{"compound": "Sc2HfFe6", "space_group": "I4_1/amd, tetragonal", "method": "r2SCAN", "maximum local moment m_max [μ_B]": 2.48, "net magnetization [T]": 0.92, "absolute DOS spin polarization at E_F [%]": 32, "energy advantage of parallel spin alignment over the best alternative arrangement [meV per magnetic atom]": 95}
{"compound": "MnSeO3", "space_group": "R-3", "experimental value": "MnSeO3 (perovskite, Pnma): ordered moment = 4.64 μB (for Mn, 2.6 K, neutron powder diffraction)", "method": "r2SCAN+U", "maximum local moment m_max [μ_B]": 4.21, "net magnetization [T]": 0.00, "energy advantage of parallel spin alignment over the best alternative arrangement [meV per magnetic atom]": -61}
{"compound": "Fe5Nb2O12", "space_group": "P1, triclinic", "method": "r2SCAN+U", "remark": "the magnetic order is undecided", "maximum local moment m_max [μ_B]": 3.95, "net magnetization [T]": 0.00, "energy advantage of parallel spin alignment over the best alternative arrangement [meV per magnetic atom]": -122}
{"compound": "Hf2RuPt", "space_group": "Fm-3m, cubic", "method": "r2SCAN", "maximum local moment m_max [μ_B]": 0.22, "net magnetization [T]": 0.03, "absolute DOS spin polarization at E_F [%]": 2, "energy advantage of parallel spin alignment over the best alternative arrangement [meV per magnetic atom]": 2}
{"compound": "BaMnSb2", "space_group": "P4/nmm, tetragonal", "experimental value": "BaMnSb2 (I4/mmm): ordered moment = 3.95 μB (for Mn, at 4 K, by neutron diffraction, on a single crystal)", "method": "r2SCAN", "maximum local moment m_max [μ_B]": 4.19, "net magnetization [T]": 0.00, "absolute DOS spin polarization at E_F [%]": 0.0, "energy advantage of parallel spin alignment over the best alternative arrangement [meV per magnetic atom]": -325}
{"compound": "KMnBr3", "space_group": "Pnma, orthorhombic", "method": "r2SCAN+U", "remark": "the magnetic order is undecided", "maximum local moment m_max [μ_B]": 4.52, "net magnetization [T]": 0.00, "energy advantage of parallel spin alignment over the best alternative arrangement [meV per magnetic atom]": 0.0}
{"compound": "TaCrFe4Ge2", "space_group": "R-3m, rhombohedral", "method": "PBE", "maximum local moment m_max [μ_B]": 1.95, "net magnetization [T]": 0.36, "absolute DOS spin polarization at E_F [%]": 100, "energy advantage of parallel spin alignment over the best alternative arrangement [meV per magnetic atom]": 58}
{"compound": "Mn2SiO5", "space_group": "C2/c", "method": "r2SCAN+U", "maximum local moment m_max [μ_B]": 4.13, "net magnetization [T]": 1.12, "energy advantage of parallel spin alignment over the best alternative arrangement [meV per magnetic atom]": 7}
{"compound": "NaMnO2", "space_group": "P21/c", "experimental value": "NaMnO2 (C2/m): ordered moment = 2.92 μB (for Mn)", "method": "PBE", "maximum local moment m_max [μ_B]": 3.09, "net magnetization [T]": 0.00, "energy advantage of parallel spin alignment over the best alternative arrangement [meV per magnetic atom]": -71}
{"compound": "Cr3Te2Se2", "space_group": "C2/m, monoclinic", "method": "PBE", "maximum local moment m_max [μ_B]": 2.88, "net magnetization [T]": 0.00, "absolute DOS spin polarization at E_F [%]": 0.0, "energy advantage of parallel spin alignment over the best alternative arrangement [meV per magnetic atom]": -16}
{"compound": "CaCr2O4 spinel", "experimental value": "CaCr2O4 (Pnma): ordered moment = 2.88 μB (for Cr, 1.5 K, neutron powder diffraction)", "method": "r2SCAN+rVV10", "maximum local moment m_max [μ_B]": 2.45, "net magnetization [T]": 0.00, "energy advantage of parallel spin alignment over the best alternative arrangement [meV per magnetic atom]": -2}
{"compound": "KFeO2", "space_group": "P6_322, hexagonal", "experimental value": "KFeO2 (Pbca): ordered moment = 3.91 μB (for Fe, neutron powder diffraction)", "method": "r2SCAN+U", "maximum local moment m_max [μ_B]": 3.63, "net magnetization [T]": 0.00, "energy advantage of parallel spin alignment over the best alternative arrangement [meV per magnetic atom]": -358}
{"compound": "Rb5Sc3Mo2S10", "space_group": "C2/m, monoclinic", "method": "r2SCAN", "maximum local moment m_max [μ_B]": 1.96, "net magnetization [T]": 0.00, "energy advantage of parallel spin alignment over the best alternative arrangement [meV per magnetic atom]": -24}
{"compound": "V4NF5", "space_group": "I4_1/amd, tetragonal", "method": "r2SCAN+U", "maximum local moment m_max [μ_B]": 2.23, "net magnetization [T]": 0.00, "energy advantage of parallel spin alignment over the best alternative arrangement [meV per magnetic atom]": -218}
{"compound": "Ac3Fe2Mo2O13", "space_group": "I4/mmm", "method": "r2SCAN+U", "maximum local moment m_max [μ_B]": 3.88, "net magnetization [T]": 0.05, "energy advantage of parallel spin alignment over the best alternative arrangement [meV per magnetic atom]": -251}
{"compound": "TaMnB2", "space_group": "Pmc2_1, orthorhombic", "method": "r2SCAN", "maximum local moment m_max [μ_B]": 2.50, "net magnetization [T]": 0.67, "absolute DOS spin polarization at E_F [%]": 2, "energy advantage of parallel spin alignment over the best alternative arrangement [meV per magnetic atom]": 11}
{"compound": "MnCoB", "space_group": "P-62m, hexagonal", "method": "PBE", "maximum local moment m_max [μ_B]": 2.57, "net magnetization [T]": 1.54, "absolute DOS spin polarization at E_F [%]": 53, "energy advantage of parallel spin alignment over the best alternative arrangement [meV per magnetic atom]": 29}
{"compound": "AcCrS3", "space_group": "Pnma, orthorhombic", "method": "r2SCAN", "remark": "the magnetic order is undecided", "maximum local moment m_max [μ_B]": 2.79, "net magnetization [T]": 0.00, "energy advantage of parallel spin alignment over the best alternative arrangement [meV per magnetic atom]": 0.0}
{"compound": "Tl2CrBr4", "space_group": "Cmce, orthorhombic", "method": "r2SCAN+rVV10", "remark": "the magnetic order is undecided", "maximum local moment m_max [μ_B]": 3.56, "net magnetization [T]": 0.21, "energy advantage of parallel spin alignment over the best alternative arrangement [meV per magnetic atom]": 1}
{"compound": "FeTcO4", "space_group": "C2/m", "method": "r2SCAN+U", "maximum local moment m_max [μ_B]": 3.89, "net magnetization [T]": 0.74, "absolute DOS spin polarization at E_F [%]": 100, "energy advantage of parallel spin alignment over the best alternative arrangement [meV per magnetic atom]": 50}
{"compound": "clinopyroxene MgFeSi2O6", "space_group": "C2/c, monoclinic", "method": "r2SCAN+U", "remark": "the magnetic order is undecided", "maximum local moment m_max [μ_B]": 3.38, "net magnetization [T]": 0.00, "energy advantage of parallel spin alignment over the best alternative arrangement [meV per magnetic atom]": 0.0}
{"compound": "FeBe2H6", "space_group": "P-31m, trigonal", "method": "r2SCAN", "maximum local moment m_max [μ_B]": 2.95, "net magnetization [T]": 0.00, "energy advantage of parallel spin alignment over the best alternative arrangement [meV per magnetic atom]": -268}
{"compound": "NiAuF5", "space_group": "P4/mmm, tetragonal", "method": "r2SCAN+U", "maximum local moment m_max [μ_B]": 1.69, "net magnetization [T]": 0.00, "energy advantage of parallel spin alignment over the best alternative arrangement [meV per magnetic atom]": -23}
{"compound": "Mn2SiSe4", "space_group": "Pnma", "method": "r2SCAN+rVV10", "maximum local moment m_max [μ_B]": 4.39, "net magnetization [T]": 0.00, "energy advantage of parallel spin alignment over the best alternative arrangement [meV per magnetic atom]": -63}